Calculated properties

| Formula | Space group | experiment | Method | Computed band gap [eV] |
|---|---|---|---|---|
| Cs2RbBiF6 | P2_1/c | - | HSE06 hybrid DFT | 6.38 |
| 3R-CuRhO2 | - | band gap 1.9 eV (3-layer polytype, powder, absorption edge in diffuse reflectance) | HSE06 hybrid DFT | 2.30 |
| InOBr | Pmmn | - | G0W0 with spin-orbit coupling | 4.10 |
| PbSnS2 | Pmc2_1 | PbSnS2 (Pnma): optical gap 1.05 eV | G0W0 with spin-orbit coupling | 0.99 |
| YbSn | P4/mmm | - | r2SCAN meta-GGA | 0.00 |
| Pb(OH)2 (lead hydroxide) | C2/c | - | HSE06 hybrid DFT | 3.83 |
| BaZn7S8 | P-4m2 | - | r2SCAN meta-GGA | 1.93 |
| Ca2MnZnSb2F2 | P-4m2 | - | r2SCAN meta-GGA | 0.82 |